How well do first-principles methods describe h-BN?

Pressure slope of the gap: calculated: r²SCAN+rVV10 -145 meV/GPa | experiment: -36 meV/GPa (for the indirect gap, from the optical absorption edge)
Formation energy: calculated: LDA -1.53 eV/atom; PBE+D2 -1.269 eV/atom; optB86b-vdW -1.35 eV/atom; optB88-vdW -1.607 eV/atom; HSE06+D3 -1.355 eV/atom; r²SCAN+rVV10 -1.409 eV/atom; vdW-DF-cx -1.505 eV/atom; rev-vdW-DF2 -1.356 eV/atom; r²SCAN+D4 -1.402 eV/atom; RPA@r²SCAN -1.297 eV/atom; the RPA on formation and cohesion (on r²SCAN's orbitals) -1.3 eV/atom; rVV10 -1.334 eV/atom | experiment: -254.4 kJ/mol, or -1.318 eV/atom (formation enthalpy, hexagonal, 298 K); -60.7 kcal/mol, or -1.32 eV/atom (formation enthalpy, hexagonal, 298 K, combustion calorimetry)
Debye temperature: calculated: r²SCAN+rVV10 1032 K | experiment: 598 K (hexagonal (hBN), calorimetric, two-dimensional Debye model (T^2 law), fit to low-temperature data, low-temperature specific heat); 600 K (hexagonal, calorimetric, approximate)
Density: calculated: HSE06+D3 2.33 g/cm³; r²SCAN+rVV10 2.33 g/cm³; r²SCAN+D4 2.31 g/cm³; optB86b-vdW 2.31 g/cm³; rVV10 2.253 g/cm³; vdW-DF-cx 2.34 g/cm³; rev-vdW-DF2 2.295 g/cm³ | experiment: 2.28 g/cm³ (hexagonal); 2.3 g/cm³ (hexagonal, theoretical full density); 2.25 g/cm³ (hexagonal, theoretical)
C44: calculated: LDA 4.33 GPa; r²SCAN+rVV10 3.9 GPa; rev-vdW-DF2 3.91 GPa; GFN1-xTB (tight binding) 0.71 GPa | experiment: 2.52 GPa (hexagonal, pyrolytic); 7.7 GPa (hexagonal layered, inelastic x-ray scattering)
Highest zone-center phonon (calculated without LO-TO splitting): calculated: GFN1-xTB (tight binding) 1255 cm⁻¹; r²SCAN+rVV10 1371 cm⁻¹; rev-vdW-DF2 1346 cm⁻¹; r²SCAN+D4 1374 cm⁻¹; rVV10 1321 cm⁻¹; vdW-DF-cx 1386 cm⁻¹; optB88-vdW 1353 cm⁻¹; LDA 1398 cm⁻¹ | experiment: 1366 cm⁻¹ (hexagonal, AA' stacking, Raman spectroscopy); 1370 cm⁻¹ (hexagonal, Lorentz oscillator parameters from literature infrared data)